Simulation summary

When ordered Hf0.5Zr0.5O2 (space group No. 115) is calculated with GW (G0W0@PBE), the calculated minimum vertical band gap is 6.064 eV.
When N1 O1 Ta1 (space group No. 12) (-1.6% uniaxial deformation along [100]) is calculated with DFT (PBEsol), the strain energy Es is 2.886 meV/atom and the uniaxial tensile stress (negative in compression) is -4.168 GPa.
We ran PW91 on Mn1 Mo1 (space group No. 65) (uniaxially strained by +1% along [100], zero transverse strain) and found that its magnetic moment is 0.67 Bohr magnetons per atom.
We ran r²SCAN+D3(BJ) on TaMo2ReS8 (space group Pmm2) (-1% biaxial strain in the (010) plane) and found that its calculated minimum vertical band gap is 1.580 eV.
When CoNiSi4 (space group R-3m) (-2.4% uniaxial strain along [0001]) is calculated with DFT (PBE), the average volume per atom is 12.9 Å³/atom.
When Mn1 Na1 O4 Si1 (space group No. 62) is calculated with DFT (r2SCAN), the magnetic moment is 0.57 Bohr magnetons per atom.
We ran TPSS on Nb2CAs MAX phase (under biaxial strain of +1.5% in the (0001) plane, other dimensions fixed) and found that its mean density of states in a window of roughly ±0.2 eV centred on EF is 0.344 states/eV per atom.
We ran rev-vdW-DF2 on PbSi4C4Sn (space group P3m1) (+2.4% biaxial strain in the (0001) plane) and found that its a-axis length is 3.276 Å, its c-axis lattice parameter is 16.78 Å, its mass per unit volume is 5.176 g/cm3, its mean nearest-neighbor separation is 2.013 Å, its minimum first-shell coordination distance d_min of Sn is 2.104 Å and its maximum first-shell bond length around tin is 2.220 Å.
We ran DFT (PBEsol) on BaSrTi2O6 (space group Fm-3m) (-1% biaxial strain in the (111) plane) and found that its a-axis length is 7.848 Å, its mass per unit volume is 5.726 g/cm3, its mean nearest-neighbor separation is 2.122 Å, its minimum first-shell coordination distance d_min of Ti is 1.962 Å, its maximum first-shell bond length around titanium is 1.962 Å and its out-of-plane strain ε⊥ for the (111) orientation is 0.605 %.
When ordered BaZr0.5Ti0.5O3 (space group No. 225) (uniaxially strained by +1.5% along [110], zero transverse strain) is calculated with DFT (PBEsol), the lowest Γ-point phonon frequency excluding acoustic modes (imaginary reported as negative) is 74.37 cm-1.
We ran DFT (LDA) on NiAs-type VP and found that its average volume per atom is 12.7 Å³/atom. Experiment gives it a volume of 13.62 Å³/atom (diffraction).
When Cl2 Mg1 Na4 Te2 (space group No. 139) (uniaxially strained by -2.25% along [110], zero transverse strain) is calculated with SevenNet-l3i5 (machine-learned potential), the strain energy Es is 1.803 meV/atom and the uniaxial tensile stress (negative in compression) is -1.001 GPa.
When Eu1 Na10 Sn12 (space group No. 217) is calculated with PBE+U, the a-axis length is 11.33 Å. When Eu1 Na10 Sn12 (I-43m) is measured, a = 11.219 Å (diffraction).
We ran SCAN on ScPb2PS6 (space group Fm-3m) and found that its mean density of states in a window of roughly ±0.2 eV centred on EF is 0.398 states/eV per atom.
We ran PET-OMat-S (machine-learned potential) on Mn1 Ni1 Pb2 Y2 (space group No. 115) and found that its average volume per atom is 23.4 Å³/atom.
When C1 Ga4 (space group No. 166) (+1% (0001) biaxial strain) is calculated with DFT (PBEsol), the mean density of states in a window of roughly ±0.4 eV centred on EF is 0.269 states/eV per atom.
When La2 O6 Sc1 Ti1 (space group No. 123) is calculated with SevenNet-0 (machine-learned potential), the lowest Γ-point phonon frequency excluding acoustic modes (imaginary reported as negative) is -131.5 cm-1.
We ran DFT (r2SCAN) on an isolated sheet of ordered Hf0.5Zr0.5S2 (-1.5% equibiaxial in-plane strain) and found that its strain energy Es is 5.997 meV/atom and its avg. in-plane σ2D (tension > 0) is -1.625 N/m.
When Ga2 In1 O6 Sc1 (space group No. 164) is calculated with DFT (PBE), the elastic stiffness coefficient c13 is 124.9 GPa, the elastic stiffness coefficient c33 is 253.0 GPa, the elastic stiffness coefficient c44 is 93.89 GPa, the Voigt-Reuss-Hill Poisson ratio ν_VRH is 0.306, the polycrystalline longitudinal sound velocity is 7.003 km/s and the polycrystalline shear wave velocity is 3.700 km/s.
We ran GFN1-xTB (tight binding) on ordered Sn0.5Ge0.25Si0.25 (space group No. 156) (at 4.5 GPa) and found that its average volume per atom is 26.3 Å³/atom.
We ran MACE-MPA-0 (machine-learned potential) on Fe1 Ni2 Pt1 (space group No. 99) and found that its lowest Γ-point phonon frequency excluding acoustic modes (imaginary reported as negative) is 102.3 cm-1.
We ran HSE06+D3(BJ) on zinc-blende InP and found that its calculated minimum vertical band gap is 1.212 eV. As measured, it has a band gap of 1.35 eV (sphalerite, at Γ).
We ran vdW-DF on ZnO (space group P42/mnm) and found that its average volume per atom is 13.4 Å³/atom. As measured, ZnO (P63mc) has a volume of 11.90 Å³/atom (293 K, diffraction).
We ran PBE+D3(BJ) on Hf1 Pt1 Se6 Sn1 (space group No. 156) (-1% uniaxial deformation along [1-100]) and found that its a-axis length is 3.740 Å, its c-axis lattice parameter is 17.17 Å, its mass per unit volume is 7.666 g/cm3, its mean nearest-neighbor separation is 2.629 Å, its minimum first-shell coordination distance d_min of Se is 2.516 Å and its maximum first-shell bond length around selenium is 2.714 Å.
When Ag1 Cu2 Ni1 (space group No. 123) is calculated with DFT (PBEsol) (remark: doubtful: it includes the strain energy of another functional's geometry), the enthalpy of formation is 0.15 eV per atom.
We ran PET-OMAD-S (machine-learned potential) on F1 Na1 Nb4 O5 (space group No. 123) (+1% (001) biaxial strain) and found that its strain energy Es is 3.436 meV/atom and its half-trace of the in-plane stress tensor (compression negative) is 4.160 GPa.
When Mn1 Ni3 (space group No. 47) is calculated with DFT (PBE) (remark: doubtful), the mass per unit volume is 8.361 g/cm3.
When Al3 As2 Sb1 (space group No. 156) (under biaxial strain of -4.5% in the (11-20) plane, other dimensions fixed) is calculated with DFT (PBE), the lowest Γ-point phonon frequency excluding acoustic modes (imaginary reported as negative) is 41.29 cm-1.
We ran DFT (PBE) on Ag1 P1 S3 (space group No. 12) and found that its average volume per atom is 25.3 Å³/atom. Measurements on it find a volume of 21.13 Å³/atom (diffraction).
We ran DFT (PBE) on ordered Mg0.25Zn0.75S0.5Se0.5 (space group No. 156) (-1.5% uniaxial deformation along [0001]) and found that its strain energy Es is 1.488 meV/atom and its uniaxial tensile stress (negative in compression) is -1.402 GPa.
When cubic CsSnCl3 is calculated with PET-MAD-S 1.6+D3(BJ) (machine-learned potential), the B0 is 26 GPa.
We ran DFT (PBEsol) on Co1 Ni2 W1 (space group No. 216) and found that its enthalpy of formation is 0.06 eV per atom.